Calculations on a Lu atom occupying a Sn lattice site in MnSn₂ (manganese distannide) (space group No. 140) (1 in 16) with r2SCAN meta-GGA yield a DOS near EF (about ±0.4 eV) of 0.576 states/eV per atom, a spin polarisation near the Fermi level of -30.82 %, a net magnetic moment of the simulation cell (spin only) of 27.52 μB and a maximum atom-resolved spin moment of 3.820 μB. Calculations on ordered Na₀.₁₂₅Li₀.₈₇₅O (space group No. 44) with r2SCAN meta-GGA yield a hole effective mass mh* harmonically averaged over directions of 3.450 mₑ and an alloy formation enthalpy from the P42/mnm parent compounds LiO and NaO of 14.16 meV/atom. With r2SCAN meta-GGA, we obtain for the neutral H interstitial in RuRh₂Al₃ (space group No. 123) (24-atom cell, from the pure elements) an energy of formation of 0.5 eV. With DFT (PBEsol), we obtain for Zr substituting for Bi (site 2 of 2) in a sheet of SnGeBi4Te8 (1 in 8) (remark: doubtful) a WF of 4.2 eV. With HSE06 hybrid DFT, we obtain for a Sn atom occupying an In lattice site in CoNi₂InSb (space group No. 187) (1 in 6) (remark: doubtful) a net magnetic moment of the simulation cell (spin only) of 13.94 μB. With DFT (PBEsol), we obtain for SnGe₂(001) surface (space group No. 74) (12.0 Å film, hydrogen-capped) a WF of 4.2 eV. Calculations on NbIr(100) surface (space group No. 51) (13.7 Å film) with TM yield a DOS near EF (about ±0.2 eV) of 0.633 states/eV per atom. Calculations on pyrochlore scandium disilicate (space group No. 227) with rSCAN yield an average volume per atom of 9 Å^3/atom. As measured, Sc2Si2O7 (C2/m) has a volume of 11.47 Å³/atom (diffraction). With HSE06 hybrid DFT, we obtain for ZrWN₂ (space group No. 187) a DOS near EF (about ±0.4 eV) of 0.301 states/eV per atom. With r2SCAN0, we obtain for a neutral Li vacancy (site 2 of 6) in Li6CuB4O10 (space group P1) (42-atom cell) a calculated HOMO-LUMO gap of 2.791 eV, a net magnetic moment of the simulation cell (spin only) of 1 μB and a maximum atom-resolved spin moment of 0.755 μB. Calculations on a (100) film of Rb3NiO2 (about 9 Å thick) with MS-B86bl yield a maximum atom-resolved spin moment of 0.849 μB. With r2SCAN+D3(BJ)-ATM, we obtain for the (11-20) surface of Na2SrO2 (space group P-3m1) (11.2 Å film) an ionisation energy of 3.7 eV. Calculations on ScTi₂Sb (space group No. 63) with HLE17 yield a DOS near EF (about ±0.2 eV) of 1.130 states/eV per atom. Calculations on LuWN₃ (space group No. 15) with optPBE-vdW yield a calculated band gap of 2.2 eV. Calculations on a Ca atom occupying a Pd lattice site (4-fold site) in Pd₂Si (palladium silicide) (space group No. 157) (1 in 18) with r2SCAN-L yield a DOS near EF (about ±0.4 eV) of 0.274 states/eV per atom. Calculations on a neutral Bi antisite on the Co site in BiCoO₃ (bismuth cobaltite) (space group No. 62) (40-atom cell) with DFT (PBEsol) yield a DOS near EF (about ±0.4 eV) of 0.454 states/eV per atom, a spin polarisation near the Fermi level of 1.48 %, a net magnetic moment of the simulation cell (spin only) of 0.699 μB and a maximum atom-resolved spin moment of 0.141 μB.